| Crystal | Space group | Case | lab value | Method | Remark | Result |
|---|---|---|---|---|---|---|
| 1T-PtSe2 | P-3m1 | -3% biaxial strain in the (0001) plane | unstrained PtSe2 (P-3m1): volume 20.18 Å³/atom (diffraction) | LDA | - | volume 18.9 Å³/atom |
| tetragonal Nb3Sr2BaO9 | P4/mmm | (001)-plane biaxial strain: -1.5% | - | PBEsol | doubtful | density of states within about 0.4 eV of the Fermi level 0.229 states/eV per atom; energy relative to the unstrained cell 7.781 meV/atom |
| monoclinic PtP2 (platinum diphosphide) | C2/c | at the lattice parameters of NiP2 | - | MACE-MPA-0 (machine-learned potential) | - | lowest optical phonon at the zone centre (negative if imaginary) 94.19 cm⁻¹ |
| cubic gallium arsenide | - | uniaxial strain ∥ [110]: +1.6%, transverse dimensions constant | - | SevenNet-0 (machine-learned potential) | - | energy relative to the unstrained cell 1.795 meV/atom; uniaxial stress, positive in tension 1.493 GPa |
| tetragonal AlInSb2 | P-4m2 | under biaxial strain of -2.25% in the (001) plane, other dimensions fixed | - | r2SCAN | - | energy relative to the unstrained cell 12.05 meV/atom; mean in-plane stress, positive in tension -2.808 GPa |
| ZrNBr (zirconium nitride bromide) | - | 2D form, under an in-plane biaxial strain of -2% | - | LDA | - | ionization potential 6.52 eV |
| gamma-CuTi-type AgTi | - | - | AgTi (P4/mmm): volume 17.17 Å³/atom (diffraction) | PET-MAD-S 1.6 (machine-learned potential) | - | volume 17.2 Å³/atom |
| cubic HfSi5N8 | F-43m | - | - | PET-OMAD-S (machine-learned potential) | - | formation energy -1.11 eV/atom |
| tetragonal GeSb2Se4 | I-4m2 | - | - | PET-OMat-S (machine-learned potential) | without LO-TO splitting | highest zone-center phonon 138 cm-1 |
| rhombohedral BaB2ZrO6 | R-3 | - | - | r2SCAN | - | electron effective mass 1.39 m_e |
| tetragonal Hg2BrI | I4mm | (110)-plane biaxial strain: +2% | - | PBEsol | - | lattice constant a 4.768 Å; lattice constant c 11.65 Å; density 7.625 g/cm³; mean distance to the nearest neighbour 2.654 Å; shortest distance from Br to its first shell of neighbours 2.618 Å; longest distance from Br to its first shell of neighbours 2.618 Å |
| trigonal AuSbO2 | P3m1 | - | - | PBEsol+D3(BJ) | doubtful: it includes the strain energy of another functional's geometry | formation energy -0.34 eV/atom |
| orthorhombic SnTiBa2O6 | Pmm2 | - | - | PBEsol | - | volume 13.4 Å³/atom |
| GeSn2SSe2 | P3m1 | - | - | PBEsol | - | elastic constant C44 34.55 GPa; Poisson's ratio (Hill average) 0.262; longitudinal speed of sound in a polycrystal 3.838 km/s; transverse speed of sound in a polycrystal 2.179 km/s; elastic Debye temperature 250.3 K |
| trigonal AlGaN2 | P3m1 | (0001)-plane biaxial strain: -1% | - | PBE | - | energy relative to the unstrained cell 3.049 meV/atom; mean in-plane stress, positive in tension -4.411 GPa |
| RbLaPb2O6 | P4/mmm | - | - | MACE-MPA-0 (machine-learned potential) | - | formation energy -1.72 eV/atom |